HSE gives Th2FeS5 (C2/c) (non-spin-polarized) a theoretical band gap of 1.77 eV.

HSE06@PBE gives rock-salt potassium iodide (under uniaxial strain of -1.5% in the [110] direction) a theoretical band gap of 4.88 eV. Experiment gives unstrained KI (Fm-3m) a band gap of 6.34 eV.

GGA-PBEsol predicts that MgZn5O6 (P3m1) (+3% uniaxial strain along [1-100], other dimensions held) has a theoretical band gap of 0.86 eV.

AM05 predicts that ordered In0.5Ga0.5P (R3m) (at the lattice parameters of InGaAs2) has a theoretical band gap of 0.15 eV. When unstrained In0.5Ga0.5P (CuPt-ordered, R3m) is measured, the band gap is 1.85 eV (298 K, ordered alloy, smallest gap observed).

GW (G₀W₀@PBE) gives calcium difluoride (Fm-3m) (under uniaxial strain of +2% in the [001] direction) a theoretical band gap of 10.55 eV. Experimentally, unstrained CaF2 (Fm-3m) has a band gap of 12.0 eV.

LAK gives Ta2W3Nb (Cmm2) a theoretical band gap of 0.00 eV.

GGA-PBE predicts that CsLaSb2O7 (P4/mmm) (remark: doubtful: the gap is so narrow that the bands may be crossed or inverted) has a theoretical band gap of 0.11 eV.

PBE+D3(BJ) predicts that SnSSe (Cm) (-2.4% equibiaxial strain in (100)) has a theoretical band gap of 0.58 eV. Measurements on SnSSe (alloy, P-3m1) find a band gap of 1.59 eV (nanostructure, diffuse reflectance).